SCAN+rVV10 gives HfZr3Mo4Si4 (Pm) a density of states within about 0.4 eV of the Fermi level of 0.425 states/eV per atom.
DFT-r2SCAN gives Ta2RuCo5 (Cmmm) a density of states within about 0.4 eV of the Fermi level of 0.921 states/eV per atom.
DFT-HSE06 gives gallium on the tantalum site (Ga_Ta) in θ-TaN (P-6m2) (substituted fraction x = 1/18) a density of states within about 0.4 eV of the Fermi level of 0.154 states/eV per atom.
DFT-r2SCAN gives a neutral vacancy on the molybdenum sublattice (V_Mo) in HfMoN (P3m1) (supercell size: 27 atoms) a density of states within about 0.4 eV of the Fermi level of 0.365 states/eV per atom.
DFT-HSE06 gives iridium on the platinum site (Ir_Pt) in LaPt2PdSi2 (C2/m) (substituted fraction x = 1/8) a density of states within about 0.4 eV of the Fermi level of 0.274 states/eV per atom.
r2SCAN+rVV10 predicts that Sr3Ni4Cu4 (I-42m) (remark: doubtful: the average over energy may be far from the value at the Fermi level itself, and can even change the other way) has a density of states within about 0.4 eV of the Fermi level of 0.735 states/eV per atom.
DFT-HSE06 predicts that tungsten on the vanadium site (W_V) in V2MoIr (Fm-3m) (substituted fraction x = 1/16) has a density of states within about 0.4 eV of the Fermi level of 0.774 states/eV per atom.
r2SCAN+rVV10 predicts that MnCo2Ge (I4/mmm) has a density of states within about 0.4 eV of the Fermi level of 0.372 states/eV per atom, a spin polarisation near the Fermi level of 59.63 % and a largest spin moment on one atom of 3.241 μB. As measured, MnCo2Ge (Fm-3m) has an ordered moment of 3.25 μB (for Mn, XMCD).
DFT-r2SCAN predicts that a neutral vacancy on the bismuth sublattice (V_Bi) (site 2 of 2) in Sc4AsBi3 (Cmmm) (supercell size: 32 atoms) has a density of states within about 0.4 eV of the Fermi level of 0.280 states/eV per atom.
DFT-PBEsol gives copper on the iridium site (Cu_Ir) (site 1 of 3) in La2ScIr4Sb3 (C222) (substituted fraction x = 1/12) a density of states within about 0.4 eV of the Fermi level of 0.597 states/eV per atom.
DFT-HSE06 gives rhenium on the silicon site (Re_Si) in beta1-Ni3Si (Re doping level: 25%) a density of states within about 0.4 eV of the Fermi level of 0.457 states/eV per atom.
DFT-HSE06 predicts that a neutral vacancy on the gold sublattice (V_Au) in BaMgAu2Ga (I-4m2) (supercell size: 25 atoms) has a density of states within about 0.4 eV of the Fermi level of 0.452 states/eV per atom.
SG4 gives tin on the indium site (Sn_In) (9-fold site) in La3NiIn5 (P31m) (substituted fraction x = 1/15) a density of states within about 0.4 eV of the Fermi level of 0.598 states/eV per atom.
mBEEF predicts that Cl substituting for S in LiYbS2 (R-3m) (1 in 14) has a density of states within about 0.4 eV of the Fermi level of 0.168 states/eV per atom.
r2SCAN-L gives LaCuO3 (R-3c) a density of states within about 0.4 eV of the Fermi level of 0.259 states/eV per atom.
DFT-PBEsol predicts that gamma-MoC has a density of states within about 0.4 eV of the Fermi level of 0.231 states/eV per atom.
DFT-HSE06 predicts that a neutral vacancy on the copper sublattice (V_Cu) in IrCu2Al4 (Cmmm) (supercell size: 28 atoms) has a density of states within about 0.4 eV of the Fermi level of 0.205 states/eV per atom.
HSE06+D3(BJ) gives Ta4W8PS19Se4 (P1) a density of states within about 0.4 eV of the Fermi level of 0.304 states/eV per atom.
OFR2 predicts that Y4HfZrC6 (C2/m) has a density of states within about 0.4 eV of the Fermi level of 0.631 states/eV per atom.
DFT-PBEsol predicts that MnFe5Al6 (Cmmm) has a density of states within about 0.4 eV of the Fermi level of 1.067 states/eV per atom, a spin polarisation near the Fermi level of -49.18 % and a largest spin moment on one atom of 2.358 μB.
DFT-r2SCAN predicts that Te substituting for P in TaCo2P2 (P-3m1) (1 in 12) has a density of states within about 0.4 eV of the Fermi level of 0.578 states/eV per atom.
DFT-r2SCAN gives W4Ni11Pt (I-42m) a density of states within about 0.4 eV of the Fermi level of 0.383 states/eV per atom.
DFT (LDA) gives zirconium on the titanium site (Zr_Ti) (site 1 of 2) in Ti4MoC5 (R-3m) (Zr doping level: 8.33%) (remark: doubtful: the cell may not be fully relaxed) a density of states within about 0.4 eV of the Fermi level of 0.286 states/eV per atom.
r2SCAN+SOC gives orthorhombic gersdorffite (NiAsS) a density of states within about 0.4 eV of the Fermi level of 0.538 states/eV per atom.
DFT-PBEsol predicts that cadmium on the aluminum site (Cd_Al) in TiFe2Al (P4/mmm) (Cd doping level: 12.5%) has a density of states within about 0.4 eV of the Fermi level of 0.947 states/eV per atom, a net spin moment of the cell of 6.715 μB and a largest spin moment on one atom of 0.655 μB.
DFT (LDA) predicts that RhPtGa4 (P4/mmm) has a density of states within about 0.4 eV of the Fermi level of 0.451 states/eV per atom.
r2SCAN+rVV10 gives WP2 (Cmc21) a density of states within about 0.4 eV of the Fermi level of 0.168 states/eV per atom.
r2SCAN+rVV10 predicts that neutral germanium on the nickel site (Ge_Ni) (12-fold site) in BaNi3Ge2 (P63/mmc) (supercell size: 36 atoms) has a density of states within about 0.4 eV of the Fermi level of 0.586 states/eV per atom.
r2SCAN+SOC gives Sc5SbTe5 (P-1) a density of states within about 0.4 eV of the Fermi level of 0.431 states/eV per atom.
DFT-PBEsol gives gold on the platinum site (Au_Pt) in Mn2PtNi5 (Pbam) (substituted fraction x = 1/4) a density of states within about 0.4 eV of the Fermi level of 1.067 states/eV per atom, a spin polarisation near the Fermi level of 15.81 %, a net spin moment of the cell of 37.08 μB and a largest spin moment on one atom of 3.230 μB.
DFT-PBEsol predicts that tungsten on the molybdenum site (W_Mo) in Nb7Mo (I4/mmm) (substituted fraction x = 1/4) has a density of states within about 0.4 eV of the Fermi level of 1.243 states/eV per atom.
r2SCAN+SOC gives a neutral vacancy on the indium sublattice (V_In) in Mg3Ir2RhIn3 (P-62m) (supercell size: 27 atoms) a density of states within about 0.4 eV of the Fermi level of 0.434 states/eV per atom.